{"formula": "Hf2WCo3AlGe2", "sg": "#6", "xc": "PET-OMat-S (machine-learned potential)", "formation energy from the elements [eV/atom]": -0.35}
{"formula": "CaAl2Te4", "sg": "#111", "xc": "DFT (r2SCAN)", "formation energy from the elements [eV/atom]": -0.84}
{"formula": "MgIrNiIn", "sg": "#216", "xc": "DFT (PBEsol)", "formation energy from the elements [eV/atom]": -0.23}
{"formula": "WO3", "sg": "#167", "experiment": "WO3 (P21/c): formation enthalpy -842.9 kJ/mol", "xc": "LAK", "remark": "doubtful: it includes the strain energy of another functional's geometry", "formation energy from the elements [eV/atom]": -2.34}
{"formula": "Hf3ZnO", "sg": "Cmcm", "xc": "DFT (r2SCAN)", "formation energy from the elements [eV/atom]": -1.23}
{"formula": "Au3Ag4Cu2Sn3", "sg": "#156", "xc": "DFT (PBEsol)", "formation energy from the elements [eV/atom]": 0.10}
{"formula": "CSe2", "sg": "Cmce", "xc": "RPA@r2SCAN", "formation energy from the elements [eV/atom]": 0.64}
{"formula": "CuS2C2O6F6", "sg": "#2", "xc": "r2SCAN+D3(BJ)", "formation energy from the elements [eV/atom]": -1.45}
{"formula": "TiTaGe", "sg": "#129", "xc": "RPA@r2SCAN", "formation energy from the elements [eV/atom]": -0.47}
{"formula": "In7P2As4Sb", "sg": "#160", "xc": "PET-OMAD-S+D3(BJ) (machine-learned potential)", "formation energy from the elements [eV/atom]": -0.10}
{"formula": "W2ZnC", "sg": "#166", "xc": "hybrid DFT (HSE06)", "remark": "doubtful: it includes the strain energy of another functional's geometry", "formation energy from the elements [eV/atom]": 0.24}
{"formula": "MoCo2Al", "sg": "#225", "xc": "TM", "formation energy from the elements [eV/atom]": -0.24}
{"formula": "Cd2B2SiO7", "sg": "#113", "xc": "SCAN", "remark": "doubtful: it includes the strain energy of another functional's geometry", "formation energy from the elements [eV/atom]": -2.35}
{"formula": "TaPd4", "sg": "#87", "xc": "RPA@r2SCAN", "formation energy from the elements [eV/atom]": -0.42}
{"formula": "coesite (SiO2)", "experiment": "formation enthalpy -906 kJ/mol (coesite)", "xc": "DFT (PBEsol)", "formation energy from the elements [eV/atom]": -2.86}
{"formula": "CoNiCu", "sg": "#129", "xc": "DFT (r2SCAN)", "formation energy from the elements [eV/atom]": 0.01}
{"formula": "PbLa2Se3", "sg": "#164", "xc": "hybrid DFT (HSE06)", "remark": "doubtful: it includes the strain energy of another functional's geometry", "formation energy from the elements [eV/atom]": -1.64}
{"formula": "LaNiRuIn2", "sg": "#129", "xc": "LAK", "remark": "doubtful: it includes the strain energy of another functional's geometry", "formation energy from the elements [eV/atom]": -0.26}
{"formula": "MgLa2SiO6", "sg": "#148", "xc": "hybrid DFT (HSE06)", "formation energy from the elements [eV/atom]": -3.33}
{"formula": "HfTi2Se6", "sg": "#12", "xc": "r2SCAN+rVV10", "formation energy from the elements [eV/atom]": -1.38}
{"formula": "MgS", "sg": "#156", "experiment": "MgS (niningerite, Fm-3m): formation enthalpy -348 kJ/mol (298.15 K)", "xc": "hybrid DFT (HSE06)", "formation energy from the elements [eV/atom]": -1.55}
{"formula": "GaSnBi2", "sg": "#225", "xc": "hybrid DFT (HSE06)", "formation energy from the elements [eV/atom]": 0.20}
{"formula": "Ru2RhAl", "sg": "#123", "xc": "rSCAN", "remark": "doubtful: it includes the strain energy of another functional's geometry", "formation energy from the elements [eV/atom]": -0.12}
{"formula": "MgCd3Zn6S10", "sg": "#6", "xc": "DFT (r2SCAN)", "formation energy from the elements [eV/atom]": -0.96}
{"formula": "Cs2SiF6", "sg": "#225", "experiment": "formation enthalpy -2801 kJ/mol (298 K)", "xc": "DFT-LDA", "formation energy from the elements [eV/atom]": -3.39}
{"formula": "thortveitite (Sc2Si2O7)", "sg": "C2/m", "xc": "SevenNet-l3i5 (machine-learned potential)", "formation energy from the elements [eV/atom]": -3.16}
{"formula": "HfV3Cd2C2", "sg": "#156", "xc": "DFT (r2SCAN)", "formation energy from the elements [eV/atom]": -0.41}
{"formula": "CsKGe2Sb2", "sg": "#156", "xc": "DFT (PBEsol)", "formation energy from the elements [eV/atom]": -0.25}
{"formula": "Ru4NiSi5", "sg": "#12", "xc": "DFT (PBEsol)", "formation energy from the elements [eV/atom]": -0.59}
{"formula": "Pd6SbTe2", "sg": "I4mm", "xc": "DFT-LDA", "remark": "doubtful: it includes the strain energy of another functional's geometry", "formation energy from the elements [eV/atom]": -0.35}
{"formula": "SnPb2Si13", "sg": "#111", "xc": "DFT (r2SCAN)", "formation energy from the elements [eV/atom]": 0.19}
{"formula": "MgZn5SeTe5", "sg": "#156", "xc": "DFT-LDA", "formation energy from the elements [eV/atom]": -0.39}